When WRuNi2 (Cmmm) is calculated with r2SCAN, the volume is 12.5 Å³ per atom.
We ran r2SCAN on Cu2HgSnTe4 (I-42m) and found that its volume is 30.3 Å³ per atom.
When AlB2-type MgB2 (P6/mmm) is calculated with LDA, the volume is 9.2 Å³ per atom. Experimentally, it has a volume of 9.68 Å³/atom (diffraction).
When Ti5AlMo3Ni3 (Cmm2, No. 35) is calculated with PBEsol, the volume is 14.1 Å³ per atom.
When C3BrN (P21/m, No. 11) (pressurized to 3 GPa) is calculated with LDA, the volume is 14.3 Å³ per atom.
We ran PBEsol on NaLi3Cu4S4 (C2/m, No. 12) and found that its volume is 15.2 Å³ per atom.
When rock-salt InSe (uniaxial [001] strain of +2%) is calculated with PBEsol, the volume is 24.6 Å³ per atom.
We ran PBEsol on BaMgCu (P4/nmm, No. 129) and found that its volume is 28.2 Å³ per atom.
When NaLaLi2Cl6 (R3, No. 146) is calculated with r2SCAN+rVV10, the volume is 23.2 Å³ per atom.
When YSc2Rh3Ni3In3 (Imm2, No. 44) is calculated with PBEsol, the volume is 16.1 Å³ per atom.
We ran PET-MAD-S 1.6 (machine-learned potential) on WInO4 (Cmmm) and found that its volume is 11.9 Å³ per atom.
When BaCdS2 (R-3m, No. 166) is calculated with PBEsol, the volume is 37.6 Å³ per atom. As measured, BaCdS2 (Pnma) has a volume of 26.38 Å³/atom (diffraction).
We ran revTPSS on Y2RuAl (P4/mmm, No. 123) and found that its volume is 21.2 Å³ per atom.
We ran PBEsol on YZrIn (P63/mmc, No. 194) and found that its volume is 24.3 Å³ per atom.
When W4SeS3Te4 (Pm, No. 6) is calculated with r2SCAN+rVV10, the volume is 22.1 Å³ per atom.
We ran Stillinger-Weber (force field) on Hg4Zn2S3Se3 (P3m1, No. 156) (ε_biax = -2.25% in the (0001) plane) and found that its volume is 24.1 Å³ per atom.